Calculated properties

Task: estimate the DFT-HSE06 result for B19C2N19 (space group R3m, no. 160) (non-spin-polarized).
Answer: ΔH_f -1.20 eV/atom

Q: What does DFT-PBEsol give for SrPt3Si (strontium platinum silicide) (space group P4mm, no. 99)?
A: The ΔH_f is -0.89 eV/atom.

Task: estimate the DFT-PBEsol result for the Pt-Ga compound Pt2Ga3 (space group P6_3/mmc, no. 194).
Answer: ΔH_f -0.57 eV/atom

Q: What does DFT-r2SCAN give for the Fe-Zn compound FeZn3 (space group R-3m, no. 166)?
A: The ΔH_f is 0.01 eV/atom.

Task: estimate the r2SCAN+rVV10 result for Bi3Te4 (space group R-3m).
Answer: ΔH_f -0.19 eV/atom

Task: estimate the DFT-r2SCAN result for SrCrO4 (strontium chromium oxide) (space group P2_1/c, no. 14).
Answer: ΔH_f -2.55 eV/atom
When it is measured, the formation enthalpy is -1435 kJ/mol, or -2.479 eV/atom (monoclinic).

Q: What does DFT-r2SCAN give for Lu2Sc2C3 (lutetium scandium carbide) (space group I2_13, no. 199)?
A: The ΔH_f is -0.56 eV/atom.

Q: What does DFT-r2SCAN give for TaMn2 (space group Fd-3m)?
A: The ΔH_f is -0.05 eV/atom.
In the lab, TaMn2 (C14 Laves, MgZn2-type, P63/mmc) shows a formation enthalpy of -43.51 kJ/mol (high-temperature direct synthesis calorimetry).

Task: estimate the DFT-r2SCAN result for RbBa2HfO4F (space group I4/mcm).
Answer: ΔH_f -3.18 eV/atom

Task: estimate the HSE06+D3 result for YBO3 (space group P212121).
Answer: ΔH_f -3.29 eV/atom

Q: What does DFT-r2SCAN give for Y3ZrO6 (yttrium zirconium oxide) (space group R-3, no. 148)?
A: The ΔH_f is -3.68 eV/atom.

Q: What does r2SCAN+U give for Ca4CrV3O12 (calcium chromium vanadium oxide) (space group I4_1/a, no. 88)?
A: The ΔH_f is -2.92 eV/atom.